Simulation summary

compound; space group; theory; remark; formation enthalpy [eV per atom]; measured
monoclinic Mg₂La₂Au₂Si₃Ge; C2, no. 5; vdW-DF2; -; -0.5; -
LaCoAl5; P4/mmm; hybrid DFT (HSE06); doubtful: it includes the strain energy of another functional's geometry; -0.3; -
tetragonal CsRb₃Ca₄As₂Sb₂; I4mm, no. 107; DFT-LDA; -; -0.9; -
AlGaS3; Cc; BEEF-vdW; -; -0.9; -
orthorhombic Y₃Ag₂AuCu₃In₃; Imm2, no. 44; DFT (r2SCAN); -; -0.4; -
A15 V3Ga; Pm-3n; rVV10; -; -0.1; -
rhombohedral Pb₃HgS₂Se₂; R3m, no. 160; hybrid DFT (HSE06); -; -0.4; -
cubic NaPd₂H; Fd3̄m, no. 227; rSCAN; doubtful: it includes the strain energy of another functional's geometry; -0.2; -
tetragonal FeNi₄; I4/m, no. 87; SevenNet-0 (machine-learned potential); -; 0.0; -
rhombohedral CdHg₃S₃Te; R3m, no. 160; PET-MAD-S 1.6 (machine-learned potential); -; -0.3; -
SrAl2O4; Ama2; MS1; -; -3.2; SrAl2O4 (P21): formation enthalpy = -2325 kJ/mol (298 K, Barin's thermochemical tables)
rhombohedral LuScAsTe; R3m, no. 160; OFR2; -; -1.4; -
trigonal Ti₃NbGa₂N₂; P3m1, no. 156; BEEF-vdW; -; -1.0; -
orthorhombic MnAu₅; Cmmm, no. 65; DFT-LDA; doubtful: it includes the strain energy of another functional's geometry; 0.1; -
C4Nb5Mo3; Cm; vdW-DF-cx; doubtful: it includes the strain energy of another functional's geometry; -0.4; -
orthorhombic La₂Rh; Pnnm, no. 58; BEEF-vdW; -; -0.5; -
orthorhombic Pd₅Hg; Cmmm, no. 65; DFT-LDA; -; -0.1; -
monoclinic Mg₂Zn₂STe₂Se; Pm, no. 6; DFT (PBEsol); -; -0.8; -
orthorhombic TiCr₃; Immm, no. 71; DFT (r2SCAN); -; 0.2; -
In2PSb; C2/m; DFT (PBEsol); -; 0.0; -
monoclinic Rh₁₀SnPb; C2/m, no. 12; hybrid DFT (HSE06); -; -0.1; -
trigonal Sn₃SSe₅; P3m1, no. 156; HSE06+D3(BJ); -; -0.5; -
orthorhombic LaNi₄Sn; Cmmm, no. 65; WC; doubtful: it includes the strain energy of another functional's geometry; -0.4; -
rhombohedral In₆GaP₄As₃; R3m, no. 160; PET-OMat-S (machine-learned potential); -; -0.2; -